| formula | symmetry | system | method | remark | electron affinity [eV] | observed |
|---|---|---|---|---|---|---|
| HfS2 (hafnium disulfide) | - | 2D slab | HSE03 | - | 4.96 | - |
| InP (indium phosphide) | - | slab cut parallel to the (110) plane, thickness ≈ 8 Å | DFT-PBE | - | 4.03 | - |
| 2H-WTe2 | P63/mmc | sheet, 3 layers | HSE06@PBE | - | 3.39 | - |
| In5P2As3 | R3m | (11-20) surface, 8.6 Å film | DFT-PBE | - | 4.08 | - |
| SnTe2Zn | R3m | 2D slab, 1L | PBE0@PBE | doubtful | 3.26 | - |
| α-GeSe | Pnma | sheet, 4 layers | WC | - | 3.76 | GeSe (Pnma): electron affinity 4.27 eV (ionisation energy less the band gap) |
| ordered InSe0.5S0.5 | P6_3mc | 2D slab, thickness of 3 layers | DFT-r2SCAN | doubtful | 4.81 | - |
| ordered GeS0.25Te0.75 | - | 2D slab | DFT-HSE06 | - | 3.31 | - |
| cubic scandium nitride | - | (001) surface plane, 11.3 Å thin film | DFT-PBE | - | 3.52 | - |
| chromium vanadate-III | - | (110) surface plane, 9.2 Å thin film | DFT-PBE | - | 4.41 | - |
| AsGa3Sb2 | I-4m2 | (100) surface plane, 8.5 Å thin film | HSE03 | - | 3.88 | - |
| InBr3 | C2/m | sheet, 2 layers | r2SCAN+D3(BJ) | - | 4.23 | - |
| ordered Al0.25Ga0.75Te0.5Se0.25S0.25 | - | 2D slab | DFT-HSE06 | doubtful | 3.71 | - |
| ordered Mg0.5Zn0.5O | R3m | (11-20) surface plane, 4.8 Å thin film | BLYP | - | 3.24 | - |
| AlAs3GaIn | C222_1 | (110) surface plane, 5.5 Å thin film | DFT-PBEsol | - | 4.18 | - |
| thortveitite-type Mg2As2O7 | C2/m | (110) surface, 5.1 Å film | DFT-r2SCAN | - | 3.93 | - |
| Al2GaN3 | P-3m1 | (11-20) surface plane, 5.8 Å thin film | DFT-PBEsol | - | 4.45 | - |
| ordered Mg0.5Zn0.5Se | - | slab cut parallel to the (11-20) plane, thickness of about 8 Å, with substitution of the outermost Se by O | HSE06@PBE | - | 3.14 | - |
| WMoSe4 | - | sheet | HSE03 | - | 3.61 | - |
| orthorhombic strontium fluoride | - | (001) surface plane, 7.4 Å thin film | PBE0@PBE | - | 0.68 | - |
| MgO (magnesium oxide) | Fm-3m | (110) surface plane, 6.0 Å thin film | DFT-PBEsol | - | 2.76 | MgO (Fm-3m): electron affinity 1 eV |
| ordered Cd0.5Zn0.5S0.5Se0.5 | P3m1 | (11-20) surface plane, 4.1 Å thin film | PBE0@PBE | - | 3.07 | - |
| ordered PbS0.5Se0.5 | P3m1 | (11-20) surface plane, 4.2 Å thin film | DFT (LDA) | - | 3.79 | - |
| CuPt-ordered InAlP2 | R3m | (11-20) surface, 6.0 Å film | DFT-PBEsol | - | 4.94 | - |
| wurtzite GaP | P63mc | (11-20) surface, 7.7 Å film | HSE06@PBE | - | 3.54 | GaP (F-43m): electron affinity 3.61 eV |
| PtSe4Sn | P2/c | 2D slab, 1L | DFT-PBE | - | 4.56 | - |
| Ag2InGaSe4 | I-4 | (100) surface, 12.0 Å film | HSE06@PBE | - | 5.01 | - |
| ordered SnS1.5Se0.5 | Cm | 2D slab, 1L | DFT (LDA) | doubtful | 5.30 | - |
| MgS (magnesium sulfide) | P6_3mc | (10-10) surface plane, 10.4 Å thin film | DFT-r2SCAN | - | 3.27 | - |
| MgTe3Zn2 | Imm2 | (100) surface plane, 4.4 Å thin film | DFT-PBEsol | - | 2.99 | - |
| AsGaInN | R3m | (11-20) surface plane, 5.7 Å thin film | DFT-PBE | - | 4.70 | - |
| Ga2S3 (gallium(III) sulfide) | R-3 | (11-20) surface plane, 12.4 Å thin film | r2SCAN+rVV10 | doubtful: the cells may differ in a second way, such as a distortion that only some of them made, so their differences needn't come from the stated change | 4.59 | - |